DFT results

Within HSE06+BSE, orthorhombic BaF₄Mg in Cmcm ([010] axis strained uniaxially by +1%) is found to have a binding energy of the lowest direct exciton of 1.423 eV, an energy of the lowest bright exciton of 7.888 eV and a refractive index at 589 nm with excitons of 1.538. In experiments on unstrained BaF4Mg (Cmc21), the refractive index is 1.4436 (single crystal, least principal value).

Within SevenNet-0 (machine-learned potential), KCN5O2 in Cc is found to have a bulk modulus of 10 GPa.

Within SCAN+rVV10, LiN3 in R-3m (+3.38% shear strain between [0001] and [1-100]) is found to have an energy relative to the unstrained cell of -1.013 meV/atom and a shear stress of -0.910 GPa.

AgCdPS4 in I-4 was studied in r2SCAN, where its electron effective mass equals 0.29 electron masses.

Within SOGGA, PuRh2 in Fd-3m is found to have a magnetic moment of 1.56 μB per atom.

triclinic AlGaMo₄W₂ in P1̄ (Pmmm-ordered) was studied in r2SCAN, where its density of states within about 0.4 eV of the Fermi level equals 0.418 states/eV per atom.

cubic IrO₂ in Pa3̄ (pressurized to 5 GPa) was studied in optB86b-vdW, where its density of states within about 0.4 eV of the Fermi level equals 0.620 states/eV per atom.

monoclinic GaRu₄Y₄ in C2/m was studied in r²SCAN+rVV10, where its formation energy equals -0.40 eV per atom.

Within PBEsol, monoclinic HfNb₂TaW₄ in C2/m is found to have a density of states within about 0.2 eV of the Fermi level of 0.939 states/eV per atom.

Within PBEsol, Ta4Mo2C3 in P3m1 (on the lattice of Ta4Cr2C3) is found to have a theoretical band gap of 0.00 eV.

Within HLE16, monoclinic S₂Sb₆Te₇ in C2/m is found to have a theoretical smallest direct gap of 0.337 eV.

orthorhombic Ag₃ClI₂ in Imm2 was studied in HSE06, where its theoretical band gap equals 2.44 eV.

Within r2SCAN, SrSbAsO6 in P-31c is found to have an electron effective mass of 0.43 electron masses.

trigonal H₆MgSn in P312 was studied in PET-MAD-S 1.6 (machine-learned potential), where its formation energy equals 0.23 eV per atom.

Within HSE06, Mn2Zr2CGe2 in I4/mmm (remark: doubtful: it includes the strain energy of another functional's geometry) is found to have a formation energy of -0.42 eV per atom.

Within PBEsol, trigonal Pb₃S₂Se₄Zn₃ in P3m1 (remark: doubtful) is found to have a mean electronic relative permittivity of 8.705 and a long-wavelength refractive index (mean over directions) of 2.950.

tetragonal Au₄Ti in I4/m was studied in r2SCAN, where its volume equals 17.0 Å³ per atom.

monoclinic BaLiTe₃Y in P2₁/m (at the lattice parameters of BaYLiSe₃) was studied in B1WC, where its theoretical band gap equals 1.01 eV.

Within SOGGA11, monoclinic AgCo₆ in C2/m is found to have a magnetic moment of 1.39 μB per atom.

monoclinic Mn₇Pd₃ in C2/m was studied in HSE06 (remark: doubtful: it includes the strain energy of another functional's geometry), where its formation energy equals 0.10 eV per atom.

orthorhombic AgAl₄CoNiPt in Pmmm was studied in HSE12s (remark: doubtful: it relaxed to a cell whose proportions differ from the given one's by over 8%), where its theoretical band gap equals 0.00 eV.

Within MACE-MPA-0+D3(BJ) (machine-learned potential), RbSc5Te8 in C2/m (+1% uniaxial strain along [100]) is found to have an energy relative to the unstrained cell of 0.439 meV/atom and a uniaxial stress, positive in tension of 0.461 GPa.

Within HSE06+D3, orthorhombic Cl₂Ti in Fmm2 (+0.5% (010) biaxial strain) is found to have a lattice constant a of 3.238 Å, a lattice constant b of 12.79 Å, a lattice constant c of 5.596 Å, a density of 3.406 g/cm³, a mean distance to the nearest neighbour of 2.438 Å and a shortest distance from Ti to its first shell of neighbours of 2.438 Å. Experiment gives unstrained Cl2Ti (P-3m1) a density of 3.13 g/cm³ (298 K).

Within vdW-DF3-opt1, monoclinic ordered Sr₀.₅Ca₀.₅P₂ in C2 is found to have a formation energy of -0.72 eV per atom.

Within r2SCAN, RbScS2 in P63/mmc is found to have a volume of 24.3 Å³ per atom. As measured, RbScS2 (R-3m) has a volume of 23.98 Å³/atom (293 K, diffraction).

Within r2SCAN, FeNiAl2 in P4/mmm (remark: doubtful: differences from other cells or methods may come from unequal k-meshes, smearings or other settings) is found to have a lowest optical phonon at the zone centre (negative if imaginary) of 203.3 cm⁻¹.

tetragonal F₄O₂Rb₂Te in I4/m was studied in SevenNet-0 (machine-learned potential), where its bulk modulus equals 11 GPa.

hexagonal Ag₂CuSn₃Y₃ in P6̄2m (at the lattice parameters of Y₃CuAg₂Al₃) was studied in r2SCAN, where its mean distance to the nearest neighbour equals 2.780 Å and its mean distance from the Sn site to its 6 nearest neighbours equals 2.891 Å.

CF₄ phase II (+0.5% (001) biaxial strain) was studied in evGW0@r²SCAN, where its theoretical band gap equals 15.18 eV.

orthorhombic NbW₃ in Cmcm was studied in PET-OMat-S (machine-learned potential), where its formation energy equals -0.04 eV per atom.

tetragonal O₆PtSiSr₂ in I4/m (at the lattice parameters of Sr₂TiPtO₆) was studied in HSE06, where its mean distance to the nearest neighbour equals 2.028 Å and its mean distance from the Si site to its 6 nearest neighbours equals 1.861 Å.

Within SevenNet-l3i5 (machine-learned potential), orthorhombic CuGe₆Y₂ in Amm2 is found to have a volume of 19.8 Å³ per atom.